DFT results

- fluorite-type cobalt disilicide, +3% biaxial strain in the (110) plane: DFT-LDA volume 13 Å³/atom [measured: unstrained CoSi2 (Fm-3m): volume = 12.87 Å³/atom (diffraction)]
- monoclinic NaCrTiS4 [Cm], at 10 GPa: HSE06 hybrid DFT longest distance from Cr to its first shell of neighbours 2.385 Å, change in volume -17.09 %